AlCl6Ga (space group Cm, #8) by r2SCAN+D4 => net magnetization 0.00 μB/atom
Hf2NiTe2 (space group P-3m1, #164) by r2SCAN+rVV10 => net magnetization 0.00 μB/atom
BaCr2O4 (space group P21/m, #11) by r2SCAN+U => cell volume per atom 13.5 Å³ per atom; vs lab value: BaCr2O4 (Pmmn): volume 13.37 Å³/atom (diffraction)
RhSiTa (space group Pnma, #62) by DFT-PBE => net magnetization 0.00 μB/atom
LiGaP2S6 (space group P312) by r2SCAN+rVV10 => calculated band gap E_g 1.57 eV
Ca5Fe3O10 (space group P4/mmm, #123) by DFT (r2SCAN) => mass per unit volume 4.02 g/cm³, ΔE vs. competing phases 35 meV/atom, atomisation energy per atom 5.46 eV atom⁻¹, Fermi-level density of states 0.06 per eV per atom
BiLaO6Ra2 (space group R3, #146) by r2SCANh => cell volume per atom 18.6 Å³ per atom
K3NiO2(O2) (space group P-1) by r2SCAN+U => mass per unit volume 2.92 g/cm³, Fermi-level density of states 0.341 per eV per atom